{"formula": "Cu4In3GaO8", "sg": "P2/m", "case": "at 6 GPa", "xc": "DFT (PBEsol)", "cell length a [Å]": 5.491, "lattice constant b [Å]": 3.158, "lattice parameter c [Å]": 11.49, "density [g/cc]": 6.639, "average nearest-neighbor distance [Å]": 1.885, "shortest Ga–X distance (X in the first shell) [Å]": 1.971}
{"formula": "PdRuSi", "sg": "No. 189", "xc": "DFT (r2SCAN)", "D(E) averaged from about 0.2 eV below to about 0.2 eV above EF [states/eV per atom]": 0.561, "spin polarisation in the vicinity of the Fermi level [%]": -6.23, "largest on-site spin moment [Bohr magnetons]": 0.463}
{"formula": "HfMoN", "sg": "No. 156", "xc": "SevenNet-l3i5 (machine-learned potential)", "V/N [Å³/atom]": 13}
{"formula": "Cu₇InO₄", "sg": "No. 12", "xc": "PBE+D4", "remark": "doubtful: it includes the strain energy of another functional's geometry", "E_form [eV per atom]": -0.3}
{"formula": "ordered Ge₀.₅Si₂Sn₀.₅C₂", "sg": "No. 44", "case": "(001) in-plane biaxial strain of -3%", "xc": "DFT (PBEsol)", "longest center-to-vertex distance in the Sn coordination polyhedron [Å]": 2.135, "strain component in the direction normal to (001) [%]": 2.279}
{"formula": "RuSn2", "sg": "I4/mcm", "case": "at 15 GPa", "xc": "DFT (PBEsol)", "V/N [Å³/atom]": 18, "measured": "RuSn2 (I4/mcm) at ambient pressure: volume 19.37 Å³/atom (diffraction)"}
{"formula": "PtTe2", "case": "sheet", "xc": "DFT (PBE)", "CBM depth below vacuum [eV]": 4.0}
{"formula": "CuGe2TiO5", "sg": "P3m1", "xc": "rev-vdW-DF2", "V/N [Å³/atom]": 14}
{"formula": "Hf₂N₇Ti₂Zr₃", "sg": "No. 12", "case": "-1% strain applied along the [001] axis", "xc": "DFT (PBEsol)", "longest center-to-vertex distance in the Zr coordination polyhedron [Å]": 2.282, "strain averaged over the two transverse directions [%]": 0.239}
{"formula": "hafnium ditelluride", "case": "2D sheet", "xc": "PBE+D3(BJ)", "remark": "doubtful", "lowest q = 0 optical phonon frequency ν_opt (minus sign if imaginary) [cm⁻¹]": 93.45}
{"formula": "monoclinic lithium zirconate", "case": "(001) in-plane biaxial strain of +1%", "xc": "DFT (PBE)", "remark": "doubtful", "hole conductivity effective mass (directional harmonic mean) [m₀]": 1.505}
{"formula": "w-indium nitride", "case": "(0001) in-plane biaxial strain of -1.5%", "xc": "DFT (PBE)", "E_strain [meV/atom]": 5.459, "average in-plane normal stress (+ tensile, − compressive) [GPa]": -3.667}